Computed values

Crystal; Space group; System; Method; Remark; Result; observed
Y2HfO5; Cmcm; -; GGA-PBE; -; atomic volume 15.7 Å^3/atom; -
AuAg3; P63/mmc; (0001) surface plane, 7.0 Å thick layer; GGA-PBEsol; -; workfunction 4.86 eV; -
In4AlP5; R3m; -; GGA-PBEsol; -; orientationally averaged effective hole mass (harmonic average) 0.143 m0; -
chalcopyrite copper indium selenide; I-42d; -; r2SCAN+D3(BJ); -; atomic volume 24.2 Å^3/atom; volume = 24.30 Å³/atom (293 K, diffraction)
Ge2SiN4; I-42d; -; GGA-PBE; -; "unit-cell parameter a 6.787 Å; c 6.659 Å"; -
GaSbTe3; -; two-dimensional structure; GGA-PBE; -; DOS near E_F (about ±0.4 eV) 0.309 states/eV per atom; -
Cd2SeTe; P3m1; (11-20) surface plane, 4.4 Å thick layer; DFT-LDA; -; ionisation energy 5.94 eV; -
In5P2As2Sb; I-4m2; (100) surface plane, 8.6 Å thick layer; GGA-PBEsol; -; ionisation energy 4.75 eV; -
WC-type molybdenum monophosphide; -; (11-20) surface plane, 6.4 Å thick layer; CHGNet 0.3.0 (machine-learned potential); -; specific surface energy 1.16 J/m2; -
Zn2AsI; P3m1; -; GGA-PBEsol; -; "unit-cell parameter a 4.155 Å; c 7.184 Å; ρ 5.143 g/cm3; mean nearest-neighbour distance 2.472 Å; shortest interatomic distance 2.347 Å"; -
titanium monocarbide; P63/mmc; -; r²SCAN; -; "unit-cell parameter a 3.609 Å; c 4.289 Å"; a = 3.06 Å (hexagonal martensite, deformation-induced martensite)
RuCoNiGe6; P3m1; -; GGA-PBE; -; "unit-cell parameter a 4.069 Å; c 10.13 Å"; -
wurtzite gallium(III) phosphide; P63mc; -; GGA-PBEsol; -; atomic volume 20.6 Å^3/atom; GaP (F-43m): volume = 20.24 Å³/atom (diffraction)
tetratantalum hafnium pentacarbide; R-3m; neutral v_Hf, supercell size: 40 atoms, reference: pure elements; PET-MAD-S 1.6 (machine-learned potential); -; energy of formation 6.20 eV; -
Fe2CoNi; Cmcm; (001) surface plane, 4.0 Å thick layer; EAM (force field); -; specific surface energy 1.66 J/m2; -
MgCdZn4O6; Cm; neutral Mg-on-Zn antisite (site 3 of 4), 24-atom cell, from the pure elements; PBE+D3(BJ); doubtful: it includes the strain energy of another functional's geometry; energy of formation -2.60 eV; -